{"compound": "AlN", "space_group": "No. 216", "system": "at a pressure of 9 GPa", "method": "evGW0@r²SCAN", "theoretical minimum vertical band gap [eV]": 6.862, "measured": "AlN (F-43m): smallest direct gap 5.93 eV (film, spectroscopic ellipsometry)"}